Calculations on Fe₃Sn₂ (space group R-3m) (uniaxial [0001] strain of +3%) with r2SCAN yield a net spin moment of 1.4 μB per atom. When unstrained Fe3Sn2 (R-3m) is measured, the net moment is 1.18 μB/atom (roughly, at 5 K).
With PET-MAD-S 1.6 (machine-learned potential), we obtain for OsPTa (space group Pnma) a mean atomic volume of 14 Å³ per atom.
With EAM (force field), we obtain for AgPd₆Pt (space group P4/mmm) a mean atomic volume of 15 Å³ per atom.
With PET-MAD-S 1.6 (machine-learned potential), we obtain for Al2B2P3As (space group P3m1) a lowest q = 0 optical phonon frequency ν_opt (minus sign if imaginary) of 74.45 cm⁻¹.
With optB88-vdW, we obtain for BrCsI₂Pb (space group Pmmm) a calculated energy gap of 2.3 eV.
With HSE06, we obtain for ordered In₀.₅Al₀.₅P₀.₅Sb₀.₅ (space group P2₁/m) (-2% equibiaxial strain in (001)) (remark: doubtful) a ΔE vs. the undeformed cell of 6.495 meV atom⁻¹.
Calculations on B₄CoFe₂Ni (space group Pm) (atomic ordering with Amm2 symmetry) with PBEsol (remark: doubtful: it relaxed to a cell whose proportions differ from the given one's by over 8%) yield a mean atomic volume of 8 Å³ per atom.
With TASK, we obtain for HKP (space group P1) (uniaxial [100] strain of -1.5%) (remark: doubtful) an orientationally averaged effective hole mass (harmonic average) of 1.999 m0.
With LDA, we obtain for TiRh (space group P4/mmm) (-3% uniaxial strain along [001]) (remark: doubtful) a ΔE vs. the undeformed cell of 5.113 meV atom⁻¹.
Calculations on Au₅Mn (space group Amm2) with PBEsol yield a crystal density of 17.33 g cm⁻³, a mean NN distance of 2.819 Å, an a of 4.720 Å, a lattice constant b of 8.534 Å, a cell length c of 4.948 Å and an average nearest-neighbor distance at the 12-coordinate Au site of 2.866 Å.
Calculations on Ag₂C₂O₆Pb (space group P-3) with rev-vdW-DF2 (remark: doubtful) yield an average electron effective mass of 0.71 m0.
With HSE06, we obtain for Hg₃In₂Mg₃TlY₃ (space group Imm2) (+2.25% shear deformation between [010] and [001]) a density of states within about 0.4 eV of the Fermi energy of 0.260 states/eV per atom.
Calculations on Si₆VW₂ (space group Immm) (P = 16 GPa) with rev-vdW-DF2 yield a density of states within about 0.2 eV of the Fermi energy of 0.282 states/eV per atom.
Calculations on Cu₅PtTaTi (space group Pmm2) with MS-PBEl yield a density of states within about 0.2 eV of the Fermi energy of 0.675 states/eV per atom.
With revPBE0, we obtain for C₂Cl₁₆Si₆ (space group P-1) a calculated energy gap of 6.8 eV.
Calculations on AsBaBrCa (space group R-3m) with SevenNet-0 (machine-learned potential) yield an E_f of -1.6 eV atom⁻¹.
Calculations on Au4CoSn2S7 (space group C2) with rSCAN (remark: not the ground state) yield a net spin moment of 0.2 μB per atom.
With DD-r2SCANH, we obtain for Be₂S₃Te₂Zn₃ (space group R3m) (+3.6% shear deformation between [0001] and [1-100]) a calculated Eg^dir of 1.937 eV.
With PET-MAD-S 1.6+D3(BJ) (machine-learned potential), we obtain for OSZr (space group Pnma) a mean atomic volume of 16 Å³ per atom. As measured, OSZr (P213) has a volume of 15.40 Å³/atom (diffraction).
With SG4, we obtain for Al₈W (space group I4/mmm) a density of states within about 0.2 eV of the Fermi energy of 0.490 states/eV per atom.
Calculations on Al₂Ir₂MnNiSc₂ (space group P-4m2) with PET-OMat-S (machine-learned potential) yield a C44 of 83.53 GPa, a ν_VRH of 0.361, a longitudinal acoustic velocity (polycrystalline average) of 4.632 km s⁻¹, a transverse elastic wave velocity in the polycrystal of 2.159 km s⁻¹ and a Debye temperature from elastic wave velocities of 293.3 K.
With HSE06, we obtain for KNa4Br5 (space group Immm) an E_f of -1.8 eV atom⁻¹.
With PET-OMat-S (machine-learned potential), we obtain for Ag₂Nb₅ (space group I4/mmm) a shear modulus (VRH average) of 25.44 GPa, a Hill-averaged Young's modulus of 71.94 GPa, a C11 of 188.8 GPa, a C12 of 127.2 GPa, a C13 of 110.2 GPa and a C33 of 183.2 GPa.
With mBJ, we obtain for Ba4SbTe2I (space group Cmme) a calculated energy gap of 0.9 eV.